Relaxed structures from a DFT study of Fe on Ta's site in SrBi2Ta2O9 (Cmc21)

They can include metastable forms and reference structures, such as a clean host or a free molecule. Learned potentials proposed many of the starting structures, and made any amorphous part.

A periodic cell (Bi36FeO162Sr18Ta35, charge -1, atomic moments summing to 3.9 μB), relaxed in r2SCAN:
252
Lattice="12.5713 8.3291 0 12.5713 -8.3291 0 0 0 -16.6749" pbc="T T T"
Bi 7.52 -1.197 -16.291
Bi 17.589 -1.201 -16.3
Bi 4.943 1.564 -16.283
Bi 20.107 1.572 -16.315
Bi 7.5 4.325 -16.278
Bi 17.593 4.355 -16.292
O 10.444 -2.691 -15.529
O 14.697 -2.684 -15.524
O 2.084 0.062 -15.499
O 23.079 0.089 -15.52
O 10.46 2.864 -15.529
O 14.693 2.851 -15.521
O 10.894 -5.493 -15.398
O 14.271 -5.478 -15.419
O 10.881 0.057 -15.402
O 14.261 0.059 -15.404
O 10.897 5.616 -15.394
O 14.266 5.592 -15.406
O 6.295 -2.678 -15.098
O 18.812 -2.692 -15.094
O 6.239 0.104 -15.098
O 18.869 0.096 -15.113
O 6.212 2.854 -15.079
O 18.851 2.874 -15.109
O 12.641 -7.146 -14.051
O 12.572 -1.643 -14.086
O 8.624 -0.987 -14.112
O 16.517 -0.988 -14.117
O 3.757 1.716 -14.092
O 21.217 1.762 -14.111
O 12.575 3.908 -14.086
O 8.627 4.55 -14.118
O 16.52 4.552 -14.111
Ta 10.484 -6.912 -14.016
Fe 14.603 -6.898 -14.02
Sr 12.612 -4.187 -13.986
Ta 10.474 -1.376 -14.014
Ta 14.668 -1.371 -14.013
Sr 12.571 1.401 -13.992
Ta 10.484 4.19 -14.015
Ta 14.668 4.183 -14.012
Sr 12.632 7.005 -13.992
Bi 7.533 -4.322 -13.516
Bi 17.555 -4.322 -13.482
Bi 20.107 -1.569 -13.522
Bi 5.003 -1.548 -13.512
Bi 7.52 1.219 -13.526
Bi 17.604 1.214 -13.521
O 23.063 -0.071 -12.75
O 10.446 -2.853 -12.745
O 14.709 -2.83 -12.726
O 2.084 -0.082 -12.706
O 10.457 2.7 -12.749
O 14.692 2.694 -12.746
O 10.88 -5.601 -12.623
O 14.283 -5.571 -12.622
O 10.881 -0.054 -12.624
O 14.258 -0.045 -12.628
O 10.888 5.504 -12.628
O 14.27 5.491 -12.62
O 6.298 -2.862 -12.33
O 18.831 -2.878 -12.333
O 6.262 -0.09 -12.326
O 18.871 -0.096 -12.331
O 6.261 2.672 -12.332
O 18.846 2.686 -12.331
O 21.2 -1.782 -11.362
Sr 12.624 -6.957 -11.274
O 8.627 -4.552 -11.333
O 16.542 -4.53 -11.289
Ta 14.672 -4.219 -11.268
O 12.566 -3.913 -11.305
O 3.963 -1.782 -11.334
Ta 2.114 -1.35 -11.285
O 8.622 1.007 -11.345
O 16.52 0.998 -11.337
O 12.571 1.643 -11.305
O 12.561 7.169 -11.272
Ta 10.48 -4.175 -11.234
Sr 12.58 -1.402 -11.213
Ta 10.473 1.381 -11.24
Ta 14.67 1.38 -11.236
Sr 12.581 4.173 -11.207
Ta 10.484 6.935 -11.241
Bi 7.539 -1.202 -10.743
Bi 17.594 -1.203 -10.735
Bi 5.01 1.569 -10.734
Bi 20.117 1.576 -10.738
Bi 7.542 4.343 -10.732
Bi 17.593 4.356 -10.742
O 10.449 -2.695 -9.963
O 14.664 -2.705 -9.96
O 23.011 0.079 -9.967
O 14.692 2.85 -9.961
O 10.448 2.855 -9.965
O 2.125 0.058 -9.925
O 14.264 0.052 -9.851
O 10.886 -5.501 -9.85
O 14.269 -5.506 -9.841
O 10.874 0.057 -9.847
O 10.856 5.605 -9.844
O 14.274 5.598 -9.849
O 6.302 -2.677 -9.55
O 18.849 -2.676 -9.55
O 6.269 0.098 -9.547
O 18.873 0.099 -9.548
O 6.3 2.868 -9.546
O 18.846 2.877 -9.548
O 8.622 -0.994 -8.555
O 16.522 -1 -8.563
O 21.205 1.787 -8.559
O 8.617 4.548 -8.557
O 12.573 -7.19 -8.526
Ta 10.485 -6.925 -8.464
Ta 14.667 -6.927 -8.454
O 12.565 -1.627 -8.522
Ta 10.472 -1.37 -8.456
Ta 14.671 -1.388 -8.474
O 3.946 1.785 -8.541
O 12.563 3.923 -8.529
Ta 10.472 4.181 -8.456
Ta 14.672 4.206 -8.476
O 16.53 4.552 -8.546
Sr 12.584 6.948 -8.455
Sr 12.58 -4.148 -8.446
Sr 12.578 1.402 -8.433
Bi 7.545 -4.337 -7.966
Bi 17.6 -4.338 -7.964
Bi 5.03 -1.564 -7.963
Bi 20.116 -1.559 -7.958
Bi 7.539 1.215 -7.962
Bi 17.601 1.218 -7.961
O 10.452 -2.854 -7.186
O 14.687 -2.852 -7.181
O 2.115 -0.064 -7.161
O 23.028 -0.075 -7.185
O 10.449 2.697 -7.186
O 14.675 2.708 -7.189
O 10.881 -5.604 -7.066
O 14.259 -5.6 -7.062
O 10.87 -0.051 -7.063
O 14.271 -0.052 -7.073
O 10.874 5.499 -7.064
O 14.267 5.507 -7.065
O 6.305 -2.864 -6.769
O 18.844 -2.864 -6.768
O 6.269 -0.088 -6.767
O 18.874 -0.088 -6.77
O 6.3 2.689 -6.766
O 18.85 2.685 -6.77
O 8.628 -4.553 -5.774
O 16.52 -4.55 -5.774
O 3.95 -1.778 -5.772
O 21.199 -1.773 -5.776
O 8.62 1.006 -5.772
O 16.525 1.01 -5.778
Sr 12.572 -6.952 -5.654
Ta 10.478 -4.175 -5.676
Ta 14.67 -4.175 -5.677
O 12.571 -3.91 -5.747
Sr 12.579 -1.387 -5.656
Ta 10.47 1.38 -5.677
Ta 14.672 1.384 -5.686
O 12.567 1.632 -5.749
Sr 12.579 4.154 -5.656
Ta 10.477 6.935 -5.675
Ta 14.672 6.931 -5.674
O 12.572 7.184 -5.745
Bi 7.538 -1.205 -5.177
Bi 17.603 -1.204 -5.181
Bi 5.03 1.571 -5.182
Bi 20.122 1.571 -5.183
Bi 7.539 4.346 -5.179
Bi 17.603 4.345 -5.184
O 10.451 -2.693 -4.407
O 14.687 -2.698 -4.404
O 2.119 0.072 -4.393
O 23.027 0.083 -4.405
O 10.456 2.86 -4.408
O 14.681 2.855 -4.404
O 10.882 -5.495 -4.281
O 14.264 -5.501 -4.289
O 10.872 0.058 -4.284
O 14.27 0.056 -4.292
O 10.877 5.609 -4.282
O 14.267 5.604 -4.286
O 6.299 -2.68 -3.987
O 18.848 -2.673 -3.988
O 6.265 0.098 -3.985
O 18.878 0.1 -3.99
O 6.299 2.874 -3.982
O 18.85 2.874 -3.991
O 12.574 -7.194 -2.969
O 12.568 -1.627 -2.971
O 8.621 -0.995 -2.992
O 16.524 -0.995 -2.996
O 3.946 1.783 -2.995
O 21.205 1.787 -2.994
O 12.571 3.922 -2.963
O 16.529 4.545 -3.001
O 8.623 4.551 -2.992
Ta 10.483 -6.926 -2.886
Ta 14.667 -6.925 -2.891
Sr 12.579 -4.146 -2.87
Ta 10.47 -1.37 -2.897
Ta 14.673 -1.378 -2.891
Sr 12.578 1.4 -2.881
Ta 10.475 4.18 -2.895
Ta 14.674 4.191 -2.886
Sr 12.583 6.946 -2.862
Bi 7.543 -4.335 -2.406
Bi 17.582 -4.344 -2.394
Bi 5.015 -1.571 -2.393
Bi 20.118 -1.574 -2.393
Bi 7.519 1.217 -2.388
Bi 17.602 1.211 -2.411
O 10.449 -2.861 -1.635
O 14.686 -2.844 -1.627
O 2.127 -0.068 -1.616
O 23.011 -0.087 -1.628
O 10.453 2.692 -1.633
O 14.69 2.698 -1.626
O 10.894 -5.614 -1.496
O 14.264 -5.594 -1.517
O 10.874 -0.056 -1.502
O 14.264 -0.048 -1.509
O 10.872 5.495 -1.501
O 14.287 5.503 -1.508
O 6.298 -2.871 -1.207
O 18.843 -2.876 -1.205
O 6.25 -0.093 -1.203
O 18.872 -0.094 -1.212
O 6.261 2.667 -1.192
O 18.847 2.681 -1.216
O 8.634 -4.563 -0.22
O 16.525 -4.556 -0.23
O 12.568 -3.903 -0.196
O 3.959 -1.767 -0.202
O 21.205 -1.792 -0.193
O 8.621 1.009 -0.206
O 16.52 0.998 -0.219
O 12.571 1.639 -0.193
O 12.574 7.176 -0.213
Ta 10.483 -4.173 -0.119
Ta 14.667 -4.195 -0.089
Ta 2.109 -1.357 -0.073
Sr 12.578 -1.394 -0.097
Ta 10.472 1.381 -0.116
Ta 14.67 1.38 -0.119
Sr 12.586 4.167 -0.099
Ta 10.485 6.929 -0.112
Sr 12.623 -6.951 -0.049

A periodic cell (Bi36FeO162Sr18Ta35, charge +1, atomic moments summing to 3.7 μB), relaxed in r2SCAN with forces of up to 0.13 eV/Å left:
252
Lattice="12.5713 8.3291 0 12.5713 -8.3291 0 0 0 -16.6749" pbc="T T T"
Bi 5.045 1.54 -16.377
Bi 7.548 -1.209 -16.285
Bi 17.569 -1.201 -16.3
Bi 20.062 1.554 -16.347
Bi 7.522 4.344 -16.276
Bi 17.584 4.364 -16.288
O 10.454 -2.705 -15.519
O 14.704 -2.728 -15.503
O 23.105 0.074 -15.495
O 14.693 2.845 -15.507
O 10.466 2.852 -15.52
O 14.297 -5.566 -15.37
O 10.831 -5.512 -15.391
O 10.888 0.046 -15.401
O 14.266 0.04 -15.405
O 2.018 0.101 -15.411
O 10.893 5.606 -15.398
O 14.257 5.607 -15.397
O 6.316 -2.696 -15.093
O 18.799 -2.709 -15.084
O 6.271 0.1 -15.112
O 18.856 0.088 -15.12
O 6.246 2.84 -15.101
O 18.823 2.873 -15.123
O 12.581 -1.653 -14.083
O 8.63 -1.013 -14.126
O 16.519 -1.004 -14.126
O 3.714 1.617 -14.101
O 21.155 1.706 -14.088
O 12.577 3.912 -14.077
O 8.624 4.545 -14.131
O 16.518 4.563 -14.128
O 12.62 -7.117 -14.032
Fe 14.556 -6.955 -14.028
Sr 12.591 -4.199 -14.019
Ta 10.48 -1.384 -14.014
Ta 14.668 -1.385 -14.018
Sr 12.575 1.398 -13.992
Ta 22.981 1.41 -14.014
Ta 10.478 4.181 -14.014
Ta 14.666 4.181 -14.013
Sr 12.582 6.996 -13.991
Bi 7.485 -4.307 -13.541
Bi 17.609 -4.305 -13.517
Bi 20.097 -1.555 -13.524
Bi 5.002 -1.535 -13.525
Bi 7.536 1.222 -13.53
Bi 17.59 1.209 -13.515
O 2.042 -0.015 -12.771
O 14.365 -5.704 -12.731
O 10.471 -2.853 -12.729
O 14.713 -2.876 -12.748
O 23.049 -0.072 -12.741
O 10.459 2.699 -12.74
O 14.699 2.711 -12.726
O 10.834 -5.609 -12.626
O 10.883 -0.057 -12.624
O 14.274 -0.063 -12.624
O 10.874 5.501 -12.625
O 14.268 5.519 -12.639
O 6.271 2.664 -12.353
O 6.283 -2.86 -12.341
O 18.82 -2.886 -12.347
O 6.268 -0.088 -12.337
O 18.87 -0.092 -12.331
O 18.821 2.699 -12.329
O 16.513 -4.581 -11.362
O 12.623 -3.999 -11.394
O 21.183 -1.773 -11.36
O 3.948 -1.724 -11.381
Sr 12.589 -6.96 -11.255
O 8.609 -4.514 -11.298
Ta 2.092 -1.355 -11.284
O 8.627 1.002 -11.333
O 16.521 0.994 -11.336
O 12.582 1.634 -11.31
O 12.562 7.177 -11.296
Ta 10.446 -4.191 -11.24
Ta 14.669 -4.161 -11.224
Sr 12.568 -1.411 -11.224
Ta 10.475 1.375 -11.236
Ta 14.668 1.374 -11.233
Sr 12.584 4.169 -11.219
Ta 10.464 6.928 -11.24
Bi 7.537 -1.207 -10.753
Bi 17.587 -1.195 -10.725
Bi 5.019 1.554 -10.749
Bi 20.099 1.573 -10.74
Bi 7.547 4.34 -10.715
Bi 17.591 4.35 -10.742
O 10.547 -2.717 -9.963
O 14.695 -2.736 -9.965
O 2.11 0.081 -9.959
O 23.02 0.074 -9.963
O 10.466 2.847 -9.957
O 10.894 -5.502 -9.856
O 14.267 -5.518 -9.874
O 14.27 0.035 -9.852
O 14.694 2.839 -9.944
O 14.309 5.626 -9.874
O 10.892 0.048 -9.847
O 10.859 5.607 -9.847
O 6.294 -2.672 -9.556
O 18.845 -2.676 -9.551
O 6.294 2.868 -9.555
O 18.83 2.882 -9.553
O 6.277 0.096 -9.548
O 18.87 0.106 -9.546
O 8.641 -1.024 -8.576
O 16.522 -1.009 -8.576
O 3.946 1.779 -8.561
O 21.199 1.789 -8.573
O 8.621 4.533 -8.571
O 12.571 -7.185 -8.522
Ta 10.477 -6.928 -8.463
Ta 14.668 -6.929 -8.459
O 12.599 -1.636 -8.522
Ta 10.487 -1.375 -8.456
O 12.579 3.946 -8.55
Ta 10.479 4.18 -8.458
Ta 14.677 4.194 -8.465
O 16.529 4.556 -8.546
Sr 12.579 6.949 -8.453
Sr 12.567 -4.16 -8.427
Ta 14.666 -1.36 -8.433
Sr 12.585 1.413 -8.438
Bi 7.544 -4.336 -7.968
Bi 17.593 -4.346 -7.96
Bi 5.032 -1.561 -7.966
Bi 20.108 -1.555 -7.955
Bi 7.54 1.216 -7.967
Bi 17.598 1.228 -7.955
O 10.469 -2.851 -7.181
O 14.701 -2.847 -7.173
O 2.12 -0.059 -7.163
O 23.023 -0.071 -7.179
O 10.481 2.703 -7.179
O 14.683 2.727 -7.165
O 10.872 -5.602 -7.066
O 14.266 -5.592 -7.078
O 10.891 -0.054 -7.067
O 14.292 -0.044 -7.065
O 10.874 5.501 -7.066
O 14.268 5.516 -7.072
O 6.304 -2.863 -6.768
O 18.841 -2.871 -6.766
O 6.282 -0.094 -6.767
O 18.866 -0.093 -6.77
O 6.302 2.68 -6.773
O 18.847 2.686 -6.777
O 16.522 -4.565 -5.772
O 8.624 -4.545 -5.774
O 3.948 -1.775 -5.771
O 21.197 -1.78 -5.772
O 8.637 1.007 -5.772
O 16.529 1.017 -5.77
Sr 12.568 -6.95 -5.657
Ta 10.473 -4.178 -5.672
Ta 14.671 -4.182 -5.673
O 12.577 -3.92 -5.742
Ta 10.484 1.376 -5.676
Ta 14.678 1.393 -5.653
O 12.588 1.627 -5.74
Sr 12.583 4.161 -5.652
Ta 10.475 6.931 -5.675
Ta 14.67 6.93 -5.674
O 12.572 7.187 -5.745
Sr 12.586 -1.397 -5.64
Bi 7.541 -1.212 -5.19
Bi 17.597 -1.204 -5.183
Bi 5.029 1.57 -5.18
Bi 20.115 1.575 -5.181
Bi 7.544 4.349 -5.189
Bi 17.591 4.35 -5.197
O 10.456 -2.695 -4.399
O 14.697 -2.713 -4.387
O 2.115 0.057 -4.369
O 23.025 0.076 -4.395
O 10.484 2.857 -4.397
O 14.693 2.856 -4.374
O 10.876 -5.499 -4.281
O 14.267 -5.511 -4.29
O 14.293 0.049 -4.282
O 10.883 0.055 -4.28
O 10.883 5.607 -4.28
O 14.268 5.602 -4.283
O 6.29 -2.672 -3.992
O 18.845 -2.677 -3.99
O 6.275 0.087 -3.978
O 18.872 0.094 -3.986
O 6.301 2.875 -3.987
O 18.835 2.877 -3.998
O 12.569 -7.187 -2.959
O 12.584 -1.636 -2.969
O 8.63 -0.996 -2.971
O 16.528 -1.013 -2.978
O 3.946 1.785 -2.989
O 21.194 1.787 -2.993
O 8.629 4.552 -2.991
O 16.529 4.569 -2.999
Ta 10.47 -6.929 -2.889
Ta 14.667 -6.925 -2.89
Sr 12.577 -4.16 -2.864
Ta 10.481 -1.372 -2.894
Ta 14.677 -1.395 -2.874
Sr 12.588 1.405 -2.87
O 12.588 3.949 -2.926
Ta 10.474 4.179 -2.894
Ta 14.68 4.2 -2.874
Sr 12.579 6.954 -2.866
Bi 7.519 -4.331 -2.418
Bi 17.594 -4.337 -2.415
Bi 5.027 -1.561 -2.418
Bi 20.1 -1.568 -2.408
Bi 7.554 1.202 -2.41
Bi 17.582 1.204 -2.42
O 10.494 -2.854 -1.613
O 14.685 -2.857 -1.584
O 23.008 -0.073 -1.606
O 2.127 -0.029 -1.564
O 10.463 2.7 -1.623
O 14.705 2.716 -1.605
O 10.876 -5.605 -1.498
O 14.257 -5.595 -1.509
O 10.894 -0.053 -1.504
O 14.269 -0.048 -1.507
O 10.867 5.512 -1.495
O 14.326 5.541 -1.479
O 6.287 -2.851 -1.213
O 18.845 -2.876 -1.21
O 6.251 -0.061 -1.197
O 18.867 -0.08 -1.21
O 6.281 2.663 -1.213
O 18.82 2.688 -1.223
O 16.525 -4.592 -0.227
O 8.611 -4.539 -0.226
O 21.19 -1.772 -0.155
O 8.633 0.996 -0.22
O 16.519 0.983 -0.211
O 12.582 1.638 -0.187
O 12.581 7.19 -0.193
Sr 12.581 -6.937 -0.063
Ta 10.453 -4.183 -0.119
Ta 14.677 -4.23 -0.078
O 12.584 -3.968 -0.126
O 3.954 -1.694 -0.125
Ta 2.097 -1.359 -0.068
Sr 12.581 -1.425 -0.097
Ta 10.482 1.373 -0.115
Ta 14.669 1.373 -0.114
Sr 12.584 4.165 -0.093
Ta 10.466 6.921 -0.111

A periodic cell (Bi36FeO162Sr18Ta35, charge +3, atomic moments summing to 3.7 μB), relaxed in r2SCAN with forces of up to 0.11 eV/Å left:
252
Lattice="12.5713 8.3291 0 12.5713 -8.3291 0 0 0 -16.6749" pbc="T T T"
Bi 5.098 1.517 -16.516
Bi 20.021 1.55 -16.388
Bi 7.565 -1.199 -16.29
Bi 17.557 -1.194 -16.314
Bi 7.519 4.335 -16.293
Bi 17.58 4.369 -16.306
O 10.48 -2.728 -15.504
O 14.718 -2.744 -15.496
O 23.056 0.062 -15.477
O 10.467 2.839 -15.506
O 14.741 2.84 -15.491
O 14.431 -5.605 -15.352
O 10.818 -5.549 -15.386
O 10.894 0.037 -15.408
O 14.277 0.029 -15.409
O 2.028 0.115 -15.427
O 10.869 5.59 -15.403
O 14.264 5.604 -15.404
O 6.321 -2.696 -15.095
O 18.806 -2.713 -15.078
O 6.248 0.097 -15.129
O 18.861 0.068 -15.119
O 6.222 2.823 -15.126
O 18.805 2.864 -15.121
O 8.626 -1.023 -14.16
O 12.628 -7.189 -14.086
Fe 14.354 -6.88 -14.117
O 12.587 -1.64 -14.083
O 16.531 -1.015 -14.128
O 12.596 3.926 -14.081
O 8.617 4.526 -14.115
O 16.52 4.642 -14.104
Sr 12.568 -4.156 -14.024
Ta 10.475 -1.38 -14.021
Ta 14.674 -1.383 -14.017
Sr 12.578 1.39 -13.997
Ta 22.897 1.412 -14.012
O 21.089 1.683 -14.005
Ta 10.46 4.167 -14.02
Ta 14.662 4.183 -14.014
Sr 12.536 6.926 -14.041
Bi 20.086 -1.523 -13.566
Bi 7.516 1.243 -13.554
Bi 7.496 -4.328 -13.538
Bi 17.643 -4.223 -13.519
Bi 5.052 -1.568 -13.508
Bi 17.583 1.203 -13.512
O 3.489 0.633 -13.26
O 14.301 -5.7 -12.782
O 14.701 -2.877 -12.75
O 2.275 0.111 -12.838
O 10.476 -2.85 -12.733
O 23.091 -0.066 -12.744
O 10.486 2.708 -12.729
O 14.706 2.731 -12.711
O 10.854 -5.618 -12.648
O 10.866 -0.057 -12.628
O 14.296 -0.059 -12.627
O 10.892 5.507 -12.626
O 14.278 5.539 -12.639
O 18.841 -2.857 -12.352
O 6.28 -0.101 -12.353
O 6.25 2.66 -12.383
O 6.311 -2.878 -12.321
O 18.875 -0.09 -12.335
O 18.806 2.704 -12.312
O 3.931 -1.657 -11.512
O 16.516 -4.583 -11.361
O 12.61 -3.998 -11.37
O 12.705 7.277 -11.437
O 8.62 -4.54 -11.332
O 21.21 -1.726 -11.321
O 8.617 1.027 -11.336
O 16.53 1.003 -11.333
O 12.592 1.602 -11.312
Ta 10.462 6.922 -11.254
Sr 12.553 -6.909 -11.214
Ta 10.457 -4.186 -11.246
Ta 14.674 -4.168 -11.234
Sr 12.573 -1.412 -11.227
Ta 10.464 1.363 -11.239
Ta 14.673 1.367 -11.229
Sr 12.572 4.101 -11.238
Ta 14.631 6.858 -11.153
Bi 7.552 -1.215 -10.73
Bi 17.588 -1.203 -10.718
Bi 20.11 1.548 -10.749
Bi 5.017 1.567 -10.734
Bi 7.566 4.325 -10.7
Bi 17.633 4.284 -10.737
O 10.515 -2.72 -9.966
O 14.7 -2.743 -9.967
O 2.168 0.073 -9.984
O 23.108 0.062 -9.967
O 10.495 2.849 -9.966
O 10.878 -5.506 -9.854
O 14.284 -5.54 -9.889
O 14.69 2.837 -9.938
O 10.964 5.622 -9.876
O 10.876 0.043 -9.849
O 14.288 0.03 -9.848
O 14.296 5.595 -9.828
O 6.298 -2.683 -9.559
O 18.859 -2.677 -9.558
O 6.32 2.872 -9.555
O 18.842 2.861 -9.554
O 6.277 0.085 -9.541
O 18.875 0.098 -9.544
O 8.635 -1.039 -8.57
O 16.53 -1.026 -8.569
O 21.203 1.743 -8.582
O 3.962 1.781 -8.559
O 8.665 4.563 -8.629
O 12.597 -7.179 -8.529
Ta 10.48 -6.934 -8.46
O 12.596 -1.635 -8.531
Ta 10.485 -1.384 -8.458
Ta 2.108 1.397 -8.457
O 12.598 3.915 -8.523
Ta 10.516 4.173 -8.465
O 16.528 4.533 -8.544
Sr 12.58 -4.167 -8.434
Ta 14.673 -1.372 -8.436
Sr 12.578 1.378 -8.438
Ta 14.694 4.124 -8.404
Sr 12.564 6.96 -8.38
Bi 17.601 -4.346 -7.96
Bi 5.045 -1.568 -7.965
Bi 20.122 -1.554 -7.968
Bi 7.547 1.206 -7.968
Bi 17.603 1.208 -7.951
Bi 7.558 -4.346 -7.949
O 10.477 -2.855 -7.178
O 14.697 -2.862 -7.177
O 2.129 -0.091 -7.19
O 23.045 -0.081 -7.182
O 10.468 2.708 -7.184
O 14.726 2.679 -7.154
O 10.876 -5.61 -7.074
O 14.291 -5.606 -7.076
O 10.882 -0.057 -7.071
O 14.298 -0.064 -7.057
O 10.878 5.498 -7.072
O 14.28 5.486 -7.059
O 6.315 -2.874 -6.766
O 18.861 -2.88 -6.778
O 6.289 -0.107 -6.765
O 18.875 -0.103 -6.768
O 6.307 2.669 -6.781
O 18.85 2.674 -6.777
O 8.626 -4.55 -5.788
O 16.535 -4.561 -5.771
O 3.96 -1.78 -5.761
O 21.2 -1.781 -5.777
O 8.639 1.002 -5.765
O 12.594 1.62 -5.751
Sr 12.575 -6.953 -5.652
Ta 10.479 -4.184 -5.677
Ta 14.683 -4.185 -5.673
O 12.581 -3.939 -5.74
Sr 12.573 -1.412 -5.653
O 16.529 0.985 -5.745
Ta 10.484 1.371 -5.677
Ta 10.474 6.924 -5.671
Ta 14.682 6.921 -5.671
O 12.579 7.178 -5.742
Ta 14.682 1.368 -5.635
Sr 12.572 4.153 -5.63
Bi 7.55 -1.231 -5.201
Bi 17.61 -1.224 -5.199
Bi 5.046 1.559 -5.193
Bi 20.114 1.557 -5.18
Bi 7.562 4.34 -5.201
Bi 17.592 4.34 -5.196
O 10.456 -2.714 -4.389
O 14.702 -2.72 -4.383
O 2.121 0.058 -4.381
O 23.019 0.066 -4.392
O 10.49 2.846 -4.394
O 14.697 2.84 -4.369
O 10.868 -5.512 -4.29
O 14.281 -5.517 -4.288
O 10.884 0.043 -4.284
O 14.272 0.032 -4.272
O 10.879 5.596 -4.285
O 14.276 5.594 -4.284
O 6.298 -2.689 -3.993
O 18.86 -2.692 -3.997
O 6.292 0.077 -3.991
O 18.873 0.079 -3.988
O 6.323 2.857 -4.003
O 18.833 2.865 -3.997
O 12.563 -7.185 -2.956
O 12.584 -1.648 -2.97
O 8.636 -1.007 -2.958
O 16.525 -1.018 -2.973
O 3.96 1.769 -2.969
O 21.185 1.783 -2.989
O 8.625 4.543 -2.993
O 16.531 4.58 -2.99
Ta 10.461 -6.931 -2.899
Ta 14.682 -6.928 -2.896
Sr 12.569 -4.173 -2.883
Ta 10.489 -1.377 -2.895
Ta 14.671 -1.376 -2.895
Sr 12.577 1.411 -2.864
O 12.59 3.945 -2.926
Ta 10.47 4.177 -2.89
Ta 14.677 4.2 -2.868
Sr 12.578 6.95 -2.866
Bi 17.613 -4.314 -2.458
Bi 7.584 1.191 -2.471
Bi 7.514 -4.327 -2.433
Bi 5.012 -1.58 -2.425
Bi 20.115 -1.574 -2.408
Bi 17.579 1.197 -2.445
O 10.524 -2.854 -1.592
O 14.668 -2.86 -1.588
O 23.007 -0.064 -1.597
O 2.104 -0.039 -1.575
O 10.468 2.698 -1.616
O 14.711 2.713 -1.599
O 10.869 -5.598 -1.507
O 14.261 -5.604 -1.506
O 10.901 -0.051 -1.506
O 14.269 -0.055 -1.506
O 10.854 5.511 -1.502
O 14.314 5.539 -1.483
O 6.316 2.676 -1.253
O 18.845 -2.875 -1.218
O 6.284 -2.848 -1.215
O 18.874 -0.065 -1.21
O 6.257 -0.027 -1.211
O 18.804 2.698 -1.228
O 16.537 -4.561 -0.288
O 8.608 -4.53 -0.217
O 21.177 -1.783 -0.168
O 3.95 -1.699 -0.163
O 8.636 0.985 -0.21
O 16.523 0.961 -0.214
O 12.594 1.644 -0.169
O 12.561 7.181 -0.18
Sr 12.555 -6.951 -0.134
Ta 10.444 -4.194 -0.12
Ta 14.699 -4.179 -0.141
O 12.61 -4.019 -0.08
Ta 2.095 -1.352 -0.069
Sr 12.575 -1.433 -0.097
Ta 10.483 1.366 -0.116
Ta 14.673 1.372 -0.112
Sr 12.579 4.167 -0.104
Ta 10.455 6.923 -0.115
